First-principles data

1. La4Ni4As2SbP [Imm2]: PBEsol volume per atom 20 Å³/atom
2. xenotime-type LuPO₄, under 8 GPa pressure: optB88-vdW volume per atom 11 Å³/atom [experiment: LuPO4 (I41/amd) at ambient pressure: volume = 11.45 Å³/atom (diffraction)]
3. PbMnY [No. 194]: r2SCAN+rVV10 volume per atom 23 Å³/atom
4. Sn₄Cu [No. 68]: PBEsol volume per atom 23 Å³/atom
5. CuSrGe [No. 194], +1.6% biaxial strain parallel to (112̄0): PBEsol volume per atom 23 Å³/atom
6. TaCs₂OBr₃Cl₂ [No. 42]: LDA volume per atom 28 Å³/atom
7. ordered SrZr₀.₅Ti₀.₅O₃ [No. 12]: r2SCAN volume per atom 13 Å³/atom
8. In₂HgSe₄ [No. 111]: mBEEF volume per atom 30 Å³/atom [experiment: In2HgSe4 (I-4): volume = 28.00 Å³/atom (diffraction)]
9. YNaAs₂O₇ [No. 5], uniaxially strained by -2% along [100]: PET-OMAD-S (machine-learned potential) volume per atom 15 Å³/atom
10. GaGd₃O [No. 221], uniaxially strained by -2.4% along [001]: HSE06 (remark: not the ground state) volume per atom 22 Å³/atom
11. Ga2AsSb [P3m1], at 6 GPa: GAM volume per atom 25 Å³/atom
12. ordered Cs₀.₄Li₀.₆At [No. 12]: optB88-vdW volume per atom 42 Å³/atom
13. In₅NAs₃Sb [No. 160], under 1 GPa pressure: SevenNet-0 (machine-learned potential) volume per atom 27 Å³/atom
14. B₄N₃P [No. 156]: r2SCAN volume per atom 7 Å³/atom
15. ScLuRb₂S₄ [No. 164]: r2SCAN+D3(BJ) volume per atom 25 Å³/atom
16. Ca₄O₃F₂ [No. 12]: r2SCAN volume per atom 15 Å³/atom